[revPBE+D3] rock salt SrSe in Fm-3m: static dielectric constant = 10.9; vs measured: static permittivity = 8.5
[GGA-PBE] KClO4 in Pnma: static dielectric constant = 8.0; vs measured: static permittivity = 5.9 (298 K, at 2 MHz)
[GGA-PBE] chalcopyrite ZnSiP2: static dielectric constant = 12.4; vs measured: static permittivity = 11.52 (average over crystal directions)
[r2SCAN meta-GGA] orthorhombic BiNbO4: static dielectric constant = 66.3; vs measured: static permittivity = 41.5 (ceramic, microwave, with 0.4 wt% B2O3 sintering aid, sintered 960 C)
[r2SCANh] Ca2InNbO6 in P21/c: static dielectric constant = 25.9; vs measured: Ca(In0.5Nb0.5)O3 (alloy, perovskite): static permittivity = 30 (ceramic, microwave frequency)
[GGA-PBE] NaV2O5 in Pmmn: static dielectric constant = 11.5; vs measured: static permittivity = 10.2 (single crystal, along a, far-infrared interference fringes at 1.2 THz)
[revPBE+D3] double perovskite La2MgTiO6: static dielectric constant = 32.4; vs measured: static permittivity = 29 (ceramic, microwave frequency)
[PBE+U] triclinic Ag2Mo2O7 (remark: it relaxed far from the starting structure): static dielectric constant = 15.0; vs measured: static permittivity = 13.3 (ceramic, microwave, sintered at 460 C)
[HSEsol] tetragonal spinel LiZnNbO4 in P4322: static dielectric constant = 15.3; vs measured: static permittivity = 15.6 (powder, microwave dielectric measurement)
[RPBE] AlN: static dielectric constant = 8.9; vs measured: static permittivity = 9.14 (wurtzite)
[PBE+D3] HgIn2Te4 in I-42m: static dielectric constant = 17.0; vs measured: static permittivity = 9.64 (defect stannite, single crystal, along c, 300 K, infrared reflectivity)
[HSE06 hybrid DFT] rock salt BaS in Fm-3m: static dielectric constant = 13.4; vs measured: static permittivity = 11.3
[r2SCAN+rVV10] spinel Ag2MoO4: static dielectric constant = 9.4; vs measured: static permittivity = 8.08 (ceramic, microwave, sintered at 450 C)
[revPBE+D3] CaF2 in Fm-3m: static dielectric constant = 8.5; vs measured: static permittivity = 6.79 (fluorite, radio frequency)
[r2SCAN+rVV10] perovskite KMgF3: static dielectric constant = 6.0; vs measured: static permittivity = 5.39 (single crystal, infrared reflectivity at room temperature)
[GGA-PBE] BaTi5O11 in P21/c: static dielectric constant = 68.0; vs measured: static permittivity = 41 (ceramic, microwave frequency, hot pressed at 1050 C)